First-principles data

According to LDA, boron monophosphide (space group #166) has an average volume per atom of 11.4 A^3/atom. In experiments on BP (F-43m), the volume is 11.77 Å³/atom (diffraction).
At the GGA-PBEsol level, TiNbO4 (space group Cmmm) (at 4 GPa) shows an average volume per atom of 10.8 A^3/atom.
At the optB88-vdW level, In2SeS (space group #160) ((0001) plane strained biaxially by +0.75%) shows an average volume per atom of 29.7 A^3/atom.
At the PET-OMAD-S (machine-learned potential) level, CuPb2H6 (space group #139) (remark: doubtful: it relaxed to a cell whose proportions differ from the given one's by over 8%) shows an average volume per atom of 10.5 A^3/atom.